When a sheet of ZrS2 is calculated with DFT-PBEsol, the electron affinity is 5.94 eV. When Nb$_3$Sb in #223 (under uniaxial strain of +2% in the [110] direction, other dimensions fixed) is calculated with PET-MAD-S 1.6 (machine-learned potential), the energy relative to the unstrained cell is 5.710 meV/atom and the uniaxial stress, positive in tension is 4.830 GPa. When AlBN$_2$ in #6 (under biaxial strain of +1.2% in the (001) plane) is calculated with rev-vdW-DF2, the volume is 9.7 Å³ per atom. When rutile-type silicon(IV) oxide is calculated with CHGNet 0.3.0 (machine-learned potential), the volume is 8.0 Å³ per atom. In the lab, SiO2 (P42/mnm) shows a volume of 7.75 Å³/atom (diffraction). When MoReS4 in Pm (+0.5% uniaxial strain along [100]) is calculated with PW91, the density of states within about 0.2 eV of the Fermi level is 0.521 states/eV per atom. We ran revPBE on CdMnO2 in Pmmm and found that its density of states within about 0.4 eV of the Fermi level is 0.054 states/eV per atom and its largest spin moment on one atom is 4.448 μB. When B$_3$SbP$_2$ in #9 is calculated with DFT-PBE, the calculated band gap is 0.89 eV. When WMoS2Se2 in Cm (+3.6% shear strain between [010] and [001]) is calculated with r2SCAN+D3(BJ) (remark: without LO-TO splitting), the top optical phonon is 436 cm⁻¹. We ran DFT-HSE06 on Al$_3$NPAs in #156 (under biaxial strain of -1.6% in the (0001) plane) and found that its calculated band gap is 0.00 eV. We ran DFT-r2SCAN on PdNi in P-3m1 (-1% biaxial strain in the (0001) plane) and found that its net moment is 0.53 μB per atom. We ran DFT-PBEsol on Y$_2$GeSiO$_7$ in #12 (C2/m-type order, 100% pairs of dissimilar atoms) and found that its energy of formation is -3.00 eV per atom. When Cs$_2$Au$_2$I$_3$Cl$_3$ in #42 (under uniaxial strain of +2.4% in the [001] direction, other dimensions fixed) is calculated with HSE06@PBE, the calculated smallest direct gap is 1.050 eV. We ran EAM (force field) on Fe$_{13}$Co$_3$ in #123 (under biaxial strain of -3% in the (001) plane) and found that its energy relative to the unstrained cell is 11.20 meV/atom and its mean in-plane stress, positive in tension is -4.917 GPa. We ran LAK on Al$_4$PAs$_3$ in #160 (in the Ga$_4$PAs$_3$ lattice) and found that its calculated band gap is 2.08 eV. We ran PET-OMat-S (machine-learned potential) on NiCuIn2 in C2/m and found that its volume is 18.2 Å³ per atom. We ran MACE-MPA-0+D3(BJ) (machine-learned potential) on Cu$_2$CdSnO$_4$ in #12 (under biaxial strain of -1% in the (001) plane) and found that its energy relative to the unstrained cell is 1.770 meV/atom and its mean in-plane stress, positive in tension is -1.993 GPa. We ran DFT-PBEsol on VC in Fm-3m (on the lattice of TaC) and found that its net moment is 0.00 μB per atom. We ran DFT-PBEsol on VSn2 in Fddd and found that its volume is 19.7 Å³ per atom. Experiment gives it a volume of 20.24 Å³/atom (diffraction). We ran DFT-PBE on HfTiV$_2$Si$_4$ in #6 and found that its density of states within about 0.2 eV of the Fermi level is 0.630 states/eV per atom. We ran DFT-PBEsol on a 2D slab of HAlO$_2$ (+2.4% in-plane uniaxial strain perpendicular to the shortest lattice vector, other dimensions fixed) (remark: doubtful) and found that its shortest distance from O to its first shell of neighbours is 0.974 Å. We ran r2SCAN+rVV10 on Ti$_3$WIrCu$_5$ in #38 (pressure: 8 GPa) and found that its calculated band gap is 0.00 eV. We ran GW (G0W0 from LDA) on WMoS3Se in P3m1 (-1.6% biaxial strain in the (0001) plane) (remark: doubtful) and found that its calculated band gap is 1.38 eV. We ran r2SCAN+D3(BJ) on HfSnS$_4$ in #164 (under uniaxial strain of +1.6% in the [11$\bar{2}$0] direction, other dimensions fixed) and found that its mean distance to the nearest neighbour is 2.548 Å, its shortest distance from S to its first shell of neighbours is 2.537 Å and its longest distance from S to its first shell of neighbours is 2.578 Å. We ran PET-OMat-S (machine-learned potential) on CdMgSSe in #156 and found that its bulk modulus is 48 GPa. When NaAlSi in #129 is calculated with DFT-PBEsol, the density is 2.102 g/cm³, the mean distance to the nearest neighbour is 2.747 Å, the lattice constant a is 4.109 Å, the lattice constant c is 7.306 Å and the mean distance from the Si site to its 4 nearest neighbours is 2.564 Å. In experiments on NaAlSi (P4/nmm), a = 4.122, c = 7.363 Å (anti-PbFCl type, single crystal, single-crystal XRD). When LaScNb$_2$O$_8$ in #82 (+3% uniaxial strain parallel to [001]) is calculated with mBJ (remark: doubtful), the hole mass (harmonic mean over directions) is 1.978 m_e. We ran DFT-PBE on Sc$_2$GaN$_3$ in #164 (under biaxial strain of -0.5% in the (0001) plane) and found that its calculated band gap is 0.80 eV. We ran DFT-PBE on cubic tripotassium antimonide (pressure: 4 GPa) (remark: without LO-TO splitting) and found that its top optical phonon is 142 cm⁻¹. When SnSi3Ge4 in P3m1 (+2.4% biaxial strain in the (0001) plane) is calculated with DFT-PBEsol, the calculated band gap is 0.00 eV. When Cs$_4$SnS$_4$ in #215 is calculated with DFT-PBEsol, the lowest optical phonon at the zone centre (negative if imaginary) is 29.78 cm⁻¹, the mean electronic relative permittivity is 3.865, the long-wavelength refractive index (mean over directions) is 1.966 and the birefringence (extraordinary less ordinary index) is 0.000. We ran DFT-PBEsol on Pd$_3$As in #82 (remark: doubtful: it includes the strain energy of another functional's geometry) and found that its energy of formation is -0.32 eV per atom. When K$_2$BaSnO$_4$ in #12 (under biaxial strain of +1.2% in the (100) plane) is calculated with DFT-PBEsol, the longest distance from Sn to its first shell of neighbours is 2.244 Å and the strain normal to the (100) plane is -0.503 %.